r2SCAN meta-GGA run on Mn4CrS8 (R-3m) (remark: metallic, and in good metals electrons carry most of the heat) finished: bulk over shear modulus = 1.56, longitudinal sound speed = 5.50 km/s, transverse sound speed = 3.24 km/s, mean sound speed = 3.59 km/s, Debye temperature = 405 K, minimum lattice thermal conductivity = 0.96 W/(m K)
r²SCAN+rVV10 run on trigonal bismuth telluride (P-3m1) finished: bulk over shear modulus = 1.97, longitudinal sound speed = 2.52 km/s, transverse sound speed = 1.39 km/s, mean sound speed = 1.55 km/s, Debye temperature = 140 K, minimum lattice thermal conductivity = 0.27 W/(m K); vs experiment: Bi2Te3 (R-3m): longitudinal speed of sound 2600 m/s (bulk reference value), transverse speed of sound 1.55 km/s (polycrystal, 300 K, resonant ultrasound), mean speed of sound 1.75 km/s (powder, 20 K, Debye average from the Debye level in nuclear inelastic scattering), Debye temperature 155 K (calorimetric, near 0 K, from T^3 law)